First-principles data

Task: estimate the GLLB-SC result for Ge$_{4}$SSe$_{3}$ (space group Pm).
Answer: electron band mass 0.27 m_e

Task: estimate the PET-OMat-S (machine-learned potential) result for Pt$_{4}$ZrCa (space group F$\bar{4}$3m).
Answer: bulk elastic modulus 167 GPa

Q: What does PBEsol give for Ni$_{3}$Co$_{2}$Si$_{10}$ (space group Immm) (-1.5% uniaxial strain parallel to [100])?
A: The mean atomic volume is 12.6 Å3/atom.

In the lab, SiO2 (P42/mnm) shows an optical gap of 8.75 eV (single crystal, 290 K, optical absorption threshold).
Task: estimate the r2SCAN+D3(BJ) result for α-quartz SiO$_{2}$.
Answer: computed minimum direct band gap 6.606 eV

Task: estimate the MACE-MPA-0 (machine-learned potential) result for NbVO$_{4}$ (space group Pmma) (+1.5% uniaxial strain parallel to [010]).
Answer: mean atomic volume 18.8 Å3/atom

Task: estimate the PBE result for Zr2HfC3 (space group P-3m1) (on the lattice of Zr2TiC3).
Answer: density of states within about 0.2 eV of the Fermi energy 0.143 states/eV per atom, ħω_p (directional average) 3.271 eV, in-plane Drude plasma frequency 3.231 eV, c-axis Drude plasma frequency 3.348 eV, directionally averaged resistivity–mean free path product 30.95 10⁻¹⁶ Ω m² and basal-plane resistivity scaling figure of merit (ρ$_{0λ}$) 32.28 10⁻¹⁶ Ω m²

Q: What does optB88-vdW give for W$_{2}$Ta$_{2}$S$_{5}$Se$_{3}$ (space group Cm) ((100) in-plane biaxial strain of +3%)?
A: The density of states within about 0.4 eV of the Fermi energy is 0.395 states/eV per atom, the E$_{strained}$ − E$_{unstrained}$ is 26.33 meV per atom and the mean in-plane normal stress in the tension-positive convention is 6.617 GPa.

Q: What does GFN1-xTB (tight binding) give for Ga$_{5}$As$_{4}$Sb (space group Cm) (+3% uniaxial strain parallel to [010])?
A: The E$_{strained}$ − E$_{unstrained}$ is 4.708 meV per atom and the longitudinal stress in uniaxial tension (+) or compression (−) is 1.959 GPa.